Within SevenNet-l3i5 (machine-learned potential), LuAlO3 (space group R3c, No. 161) is found to have an atomic volume of 10 Å³ per atom. Within r2SCAN+rVV10, AgCu2Sn (space group P21/m) is found to have a density of states N(E) averaged over approximately E_F ± 0.4 eV of 0.233 states/eV per atom. A (1 0 0) slab of NbMo2 (space group Fmmm, No. 69) (6.3 Å film) was studied in DFT (PBEsol), where its work function Φ equals 3.9 eV. Within DFT (PBEsol), a (10-10) slab of NbSiC2 (space group P6_3mc, No. 186) (5.5 Å film) is found to have a theoretical energy band gap of 0.0 eV. Within MACE-MPA-0 (machine-learned potential), SnSi (space group Imm2, No. 44) is found to have a bulk modulus of 56 GPa. Within DFT (PBEsol), a (111) film of Mo (about 10 Å thick) is found to have a unit-cell parameter a of 4.427 angstrom, a mean nearest-neighbour (NN) spacing of 2.565 angstrom and a vertical distance between the top and bottom atoms of 8.511 angstrom. When AlN (P63mc) is measured, the volume is 10.43 Å³/atom (diffraction). AlN (space group F-43m) was studied in SevenNet-l3i5 (machine-learned potential), where its atomic volume equals 11 Å³ per atom. Within r2SCAN+D3(BJ)+SOC, the (11-20) surface of Ba2N (space group R-3m) (6.0 Å film) is found to have a density of states N(E) averaged over approximately E_F ± 0.2 eV of 0.546 states/eV per atom. Within DFT (PBEsol), the (110) surface of Fe2CoMn (space group P4/mmm) (5.9 Å film) is found to have a work function Φ of 4.8 eV. Within DFT (PBEsol), Cu substituting for Pd (Cu_Pd) in PdCoSi4 (space group P4/mmm, No. 123) (1 in 4) is found to have a density of states N(E) averaged over approximately E_F ± 0.4 eV of 0.249 states/eV per atom. Within PET-MAD-S 1.6 (machine-learned potential), Mg3ZnIn2 (space group P-62m, No. 189) is found to have an atomic volume of 21 Å³ per atom. A (1 1 0) slab of zinc-blende SiGe (space group F-43m, No. 216) (15.8 Å film, hydrogen-capped) was studied in DFT-LDA, where its electron affinity equals 3.7 eV. Measurements on LiGaS2 (Pna21) find a band gap of 3.93 eV (300 K, optical absorption). LiGaS2 (space group P3m1, No. 156) was studied in r2SCAN meta-GGA, where its theoretical energy band gap equals 1.1 eV. Within DFT (PBE), a neutral missing Rh atom (v_Rh) in RhCoAl2 (space group P4/mmm, No. 123) (32-atom cell, from the pure elements) is found to have a formation energy of 2.3 eV. MnIrGe2 (space group P6/mmm, No. 191) was studied in MACE-MPA-0 (machine-learned potential), where its second-order elastic constant C44 equals 52.27 GPa, its highest Gamma-point phonon wavenumber of the calculated cell equals 245.6 cm⁻¹, its Voigt-Reuss-Hill Poisson ratio ν_VRH equals 0.285, its polycrystalline longitudinal sound velocity equals 4.758 km/s, its transverse sound velocity v_t of the polycrystalline aggregate equals 2.611 km/s and its Debye temperature derived from elastic moduli equals 342.0 K. Within r2SCAN meta-GGA, a (11-20) slab of Li4AuCuSb2 (space group R3m, No. 160) (11.3 Å film) is found to have an electron affinity of 3.3 eV. MgPb3O4 (space group I4mm, No. 107) was studied in rev-vdW-DF2, where its highest Gamma-point phonon wavenumber of the calculated cell equals 527.6 cm⁻¹. Within DFT (PBE), Si substituting for N (Si_N) (site 2 of 3) in YSc4N5 (space group R-3m, No. 166) (1 in 15) (remark: doubtful) is found to have a total magnetization of the cell of 0.224 μ_B and a largest local spin magnetic moment μ_spin of 0.052 μ_B. Within rev-vdW-DF2, a sheet of SnBiSbSe4 (space group R3m, No. 160) (1 layer) (remark: doubtful) is found to have an electron affinity of 5.2 eV. Within MACE-MPA-0 (machine-learned potential), ZrTi2FeNi2 (space group P2_1/m, No. 11) (remark: doubtful; without LO-TO splitting) is found to have a maximum zone-center phonon frequency (no LO-TO splitting) of 281 cm⁻¹. Within DFT (PBE), Hf5CN4 (space group I4/m, No. 87) is found to have a density of states N(E) averaged over approximately E_F ± 0.4 eV of 0.279 states/eV per atom. In experiments on SnO2 (P42/mnm), the ionisation energy is 7.9 eV. A (0 0 1) slab of rutile SnO2 (4.8 Å film) was studied in vdW-DF-cx, where its ionization energy equals 6.3 eV. Within DFT (PBE), the (11-20) surface of Al2CS (space group R3m) (8.6 Å film) is found to have an ionization energy of 4.6 eV. When HfTiO4 (phase not stated) is measured, the static permittivity is 34.6 (ceramic, furnace-cooled (low) form). HfTiO4 (space group I4_1md, No. 109) was studied in DFT (PBEsol), where its ε(0) equals 142.